Calculated properties

Crystal	Space group	System	Functional	Remark	Result	experiment
polar orthorhombic HfO₂	Pca2₁, orthorhombic	Nb-on-Hf substitution, site fraction 1/8	DFT (PBEsol)	-	calculated max. energy gap near EF 3.213 eV; calculated HOMO-LUMO energy gap ΔEHL 0.000 eV	undoped HfO2 (phase not stated): band gap 5.6 eV
SbSI	Pnma, orthorhombic	-	PET-MAD-S 1.6+D3(BJ) (machine-learned potential)	-	volume 30.0 Å3/atom	volume 29.49 Å³/atom (diffraction)
PdCoO₂ delafossite	-	(11-20) facet, 5.6 Å slab	DFT (PBE)	doubtful: it includes the strain energy of another functional's geometry	surface energy per unit area 1.49 J m⁻²	-
Ge3Si5	Pm	C substituting for Ge (site 2 of 3), 1 in 12	DFT (r2SCAN)	-	unit cell dimension a 6.658 angstrom; lattice constant b 3.855 angstrom; c lattice constant 6.655 angstrom; ⟨dNN⟩ (dopant site, 4-fold coordination) 2.033 angstrom; change in average atomic volume -4.070 %	-
ordered InP₀.₈As₀.₂	Cm, monoclinic	Ge-on-P substitution (site 3 of 4), site fraction 1/12	DFT (r2SCAN)	-	unit cell dimension a 7.301 angstrom; lattice constant b 4.216 angstrom; c lattice constant 17.37 angstrom; ⟨dNN⟩ (dopant site, 4-fold coordination) 2.593 angstrom; change in average atomic volume 0.765 %	-
ordered W₀.₅Mo₀.₅O₂	P-6m2, hexagonal	-	PBE+D3(BJ)	-	Voigt–Reuss–Hill shear modulus 58.90 GPa; Young's modulus E in the Hill approximation 149.2 GPa; C11 502.2 GPa; C12 173.1 GPa	-
ordered In₀.₅Ga₀.₅S	R3m, rhombohedral	sheet, number of layers: 1	PBE+D3(BJ)	-	cleavage energy 0.29 J m⁻²	-
rocksalt TiC	Fm-3m, cubic	(001) facet, 4.3 Å slab	DFT (PBEsol)	-	average nearest-neighbour interatomic distance 2.093 angstrom; slab thickness d between the centres of the outermost atoms 2.164 angstrom; minimum nearest-neighbour distance 2.093 angstrom	-